Computed values

GGA-PBE run on orthorhombic BaGeN2 (space group Cmce, no. 64) finished: net spin moment = 0.00 μ_B/atom
r²SCAN run on Al4SiC4 (space group P63mc) finished: theoretical band gap = 1.47 eV; vs lab value: band gap = 2.4 eV (hexagonal, single crystal, UV-Vis-NIR transmittance)
r²SCAN run on cubic NbCd3 (space group Pm-3m, no. 221) finished: heat of formation = 0.10 eV atom⁻¹
r²SCAN run on Ti3Pd3GeP2 (space group P-62m) finished: heat of formation = -0.89 eV atom⁻¹
GGA-PBE run on cubic CoOsO4 (space group F-43m, no. 216) finished: volume = 24.6 Å³ per atom
r²SCAN run on triclinic Na2Nb4O11 (space group P1, no. 1) finished: theoretical band gap = 3.17 eV; vs lab value: Na2Nb4O11 (C2/c): band gap = 3.6 eV (powder)
HSE run on Ca2PbO4 (space group Pbam) finished: theoretical band gap = 2.75 eV; vs lab value: optical gap = 2.94 eV (from a Tauc plot, at an unstated temperature, by diffuse reflectance, on a powder)
the RPA on the volume (on PBEsol's orbitals) run on chalcopyrite CuBSe2 finished: equilibrium volume V0 within the random phase approximation (RPA) = 16.86 Å³ per atom
HSE run on rhombohedral PdTiF6 (space group R-3, no. 148) finished: theoretical band gap = 4.06 eV
HSE run on Tl3CdF5 (space group P4/nmm) finished: theoretical band gap = 3.39 eV
GGA-PBE run on orthorhombic MoReFeB2 (space group Cmmm, no. 65) finished: volume = 10.3 Å³ per atom
GGA-PBE run on rhombohedral SrCl3 (space group R-3m, no. 166) finished: net spin moment = 0.25 μ_B/atom
r²SCAN0 run on cubic Tl3ScF6 (space group Fm-3m, no. 225) finished: net spin moment = 0.00 μ_B/atom
r²SCAN run on hexagonal LiB (space group P63/mmc, no. 194) finished: ρ_calc = 1.36 g/cm³, signed distance to the hull of all other phases (positive above) = 22 meV per atom, cohesive energy Ec = 4.10 eV atom⁻¹, N(EF) = 0.17 per eV per atom
r²SCAN run on tetragonal La3Nb2N6 (space group I4/mmm, no. 139) finished: ρ_calc = 6.81 g/cm³, signed distance to the hull of all other phases (positive above) = -214 meV per atom, cohesive energy Ec = 6.41 eV atom⁻¹, N(EF) = 0.17 per eV per atom
r²SCAN run on tetragonal CuCrCl4 (space group P4/mmm, no. 123) finished: volume = 32.7 Å³ per atom
r²SCAN+rVV10 run on orthorhombic K2AgTaSe4 (space group Fddd, no. 70) finished: heat of formation = -1.02 eV atom⁻¹
GGA-PBE run on Rh6Sn5B2 (space group P-62m) finished: heat of formation = -0.45 eV atom⁻¹
r²SCAN run on CsUOCl4 (space group P4/mcc) finished: elastic shear modulus = 9 GPa, Young's modulus = 24 GPa
r²SCAN run on orthorhombic AlSbO4 (space group Cmmm, no. 65) finished: net spin moment = 0.00 μ_B/atom
r²SCAN+D4 run on triclinic P14S6 (space group P1, no. 1) finished: ρ_calc = 2.18 g/cm³
GGA-PBE run on rhombohedral Ag2Ba7Sr2Se8 (space group R-3m, no. 166) finished: ρ_calc = 4.96 g/cm³, signed distance to the hull of all other phases (positive above) = 25 meV per atom, cohesive energy Ec = 4.01 eV atom⁻¹, N(EF) = 0.17 per eV per atom
HSE run on rhombohedral Pb4SnSe5 (space group R-3m, no. 166) finished: theoretical band gap = 0.47 eV
HSE run on LuTaO4 (space group P2/c) finished: theoretical minimum vertical gap between the valence and conduction bands = 5.72 eV
r²SCAN run on monoclinic Sr2Lu4ZnO9 (space group C2/m, no. 12) finished: volume = 13.7 Å³ per atom
r²SCAN+rVV10 run on Hf5ZnTe2 (space group I4/mcm) finished: heat of formation = -0.47 eV atom⁻¹
GGA-PBE run on MgV2F6 (space group P2) finished: heat of formation = -2.79 eV atom⁻¹
HSE run on monoclinic SrP2 (space group P21/c, no. 14) finished: theoretical band gap = 1.44 eV; vs lab value: band gap = 1.3 eV (UV-vis spectroscopy)
r²SCAN+rVV10 run on monoclinic AuPClF3 (space group P21/m, no. 11) finished: net spin moment = 0.00 μ_B/atom
r²SCAN run on cubic MnF3 (space group Pm-3m, no. 221) finished: maximum local magnetic moment = 3.38 Bohr magnetons, μ_0M_s = 0.83 T, energy by which FM order is favored over the best competing order = 102 meV per magnetic atom; vs lab value: MnF3 (monoclinic, C2/c): ordered moment = 4 μB (for Mn, 4.2 K)
r²SCAN run on tetragonal YRhPt2 (space group P4/mmm, no. 123) finished: volume = 16.8 Å³ per atom
derived from G₀W₀@HSE06 run on monoclinic LaCrO4Cl (space group C2/m, no. 12) finished: Eg(G0W0) − Eg(HSE06) = 1.52 eV